Calculated properties

Al2O5Si (space group Pmmn, no. 59) by DFT-HSE06 -> calculated E_g (direct) 7.21 eV, mass density 3.63 g/cm^3, E_hull (compound itself excluded from the hull) 41 meV atom⁻¹; vs expt.: Al2O5Si (Pnma): band gap 9.1 eV (single crystal, XPS valence edge plus core-level electron energy loss onset); Al2O5Si (andalusite, Pnnm): density 3.1 g/cm³
AsNbS5 (space group C2/m, no. 12) by r2SCAN+rVV10 -> mass density 3.52 g/cm^3, E_hull (compound itself excluded from the hull) 135 meV atom⁻¹, cohesive energy (E_coh) 4.09 eV per atom
La2AlWN5 (space group P21/m) by DFT-r2SCAN -> enthalpy of formation -1.28 eV per atom
CrGa4Ti7 (space group P6_3/mmc, no. 194) by DFT-r2SCAN -> enthalpy of formation -0.40 eV per atom